DFT results

As measured, unstrained Te (P3121) has a volume of 34.00 Å³/atom (diffraction).
Task: estimate the PBE+D3(BJ) result for tellurium-I (+2.4% biaxial strain in the (0001) plane).
Answer: cell volume per atom 33.0 Å³ per atom

Task: estimate the r2SCAN result for TiHfCN [Cm].
Answer: electronic DOS in a window of about ±0.2 eV centered on the Fermi energy 0.298 states/eV per atom

Task: estimate the PBE result for In2Ga2SeTe3 [Fmm2] (+2.4% biaxial strain in the (001) plane).
Answer: energy difference ΔE with respect to the unstrained lattice 4.928 meV per atom and avg. in-plane stress (+ = tension) 1.084 GPa

Q: What does HSE06 give for a sheet of Cs2O?
A: The calculated bandgap energy is 1.44 eV.

Q: What does MACE-MPA-0 (machine-learned potential) give for In6PAs5 [P3m1]?
A: The Hill shear modulus is 23.08 GPa, the polycrystalline Young's modulus (Hill) is 60.69 GPa, the elastic modulus C11 is 85.95 GPa, the elastic modulus C12 is 45.77 GPa, the elastic modulus C13 is 30.50 GPa and the elastic modulus C33 is 106.5 GPa.

Q: What does PBE0 give for Ti2N2O [Cmc21] (-3% biaxial strain in the (100) plane, other dimensions held)?
A: The calculated bandgap energy is 4.12 eV.

Q: What does PET-OMAD-S (machine-learned potential) give for ScCu2 [I4/mmm] (at 10 GPa)?
A: The lowest zone-centre optic mode frequency (negative when imaginary) is 192.0 cm⁻¹.

Q: What does r2SCAN give for Ag4FeCo3O8 [R-3m]?
A: The magnetization M is 0.31 μB per atom.

Q: What does PBEsol give for Cu2SeTe [P-6m2] (+0.8% uniaxial strain along [0001])?
A: The calculated bandgap energy is 0.00 eV.

Task: estimate the PBEsol result for a 2D sheet of VSn3S8 (+0.75% biaxial strain in its plane) (remark: doubtful: the cells may be in different spin or electronic states, so their differences needn't come from the stated change).
Answer: work function φ 6.29 eV

Q: What does r2SCAN give for TiNbC [P3m1] (-1.5% biaxial strain in the (0001) plane, other dimensions held)?
A: The electronic DOS in a window of about ±0.2 eV centered on the Fermi energy is 0.895 states/eV per atom and the ⟨vF⟩ is 2.780 10⁵ m/s.

In the lab, ZnGeN2 (Pna21) shows a highest zone-centre phonon of 785.9 cm⁻¹ (single crystal, polarized micro-Raman).
Q: What does PET-OMAD-S+D3(BJ) (machine-learned potential) give for zinc germanium nitride [R3m] (remark: without LO-TO splitting)?
A: The maximum zone-center phonon frequency (no LO-TO splitting) is 781 cm⁻¹.

Task: estimate the MACE-MPA-0 (machine-learned potential) result for NbMoN2 [P-6m2].
Answer: bulk modulus B0 424 GPa

Task: estimate the rev-vdW-DF2 result for Cd2BVO6 [R3] (on the lattice of Mg2BVO6).
Answer: calculated bandgap energy 2.21 eV

Q: What does HSE06@PBE give for Sn6S5Se [P-3m1] (remark: doubtful: the gap is so narrow that the bands may be crossed or inverted)?
A: The calculated smallest direct gap is 0.144 eV.

Q: What does PBE+D3(BJ) give for NbSSe [P-6m2] (+0.5% uniaxial strain along [1-100])?
A: The mean lateral strain ε_lat is -0.117 %.

Experimentally, unstrained NbTe2 (C2/m) has a band gap of 0 eV (a metal, no gap).
Q: What does vdW-DF-C09 give for 1T-niobium ditelluride [P-3m1] (+3% biaxial strain in the (0001) plane)?
A: The calculated bandgap energy is 0.00 eV.

Task: estimate the MACE-MPA-0 (machine-learned potential) result for scandium niobate [P-4m2] (remark: without LO-TO splitting).
Answer: maximum zone-center phonon frequency (no LO-TO splitting) 612 cm⁻¹

Q: What does vdW-DF-C09 give for Hf2ZrSnTe8 [P2/m]?
A: The cell volume per atom is 30.4 Å³ per atom.

Task: estimate the PBEsol result for InAl5Sb6 [C222] (+1.2% uniaxial strain along [100]).
Answer: calculated smallest direct gap 1.068 eV

Q: What does PBEsol give for Cu3S2Se [P-6m2] (+2.4% uniaxial strain along [0001], other dimensions held) (remark: doubtful)?
A: The uniaxial stress σ (positive in tension) is 3.755 GPa.

Q: What does optB86b-vdW give for a 2D sheet of MnFeP2Te6?
A: The electronic DOS in a window of about ±0.2 eV centered on the Fermi energy is 0.388 states/eV per atom, the near-EF spin polarization is 23.20 % and the maximum site-projected spin moment is 3.849 μ_B.

In experiments on ScPd3 (Pm-3m), the volume is 15.50 Å³/atom (diffraction).
Q: What does PBE give for L12 ScPd3 [Pm-3m]?
A: The cell volume per atom is 16.1 Å³ per atom.

Q: What does vdW-DF-C09 give for L21-TiNi2Al?
A: The electronic DOS in a window of about ±0.2 eV centered on the Fermi energy is 0.854 states/eV per atom and the ⟨vF⟩ is 3.121 10⁵ m/s.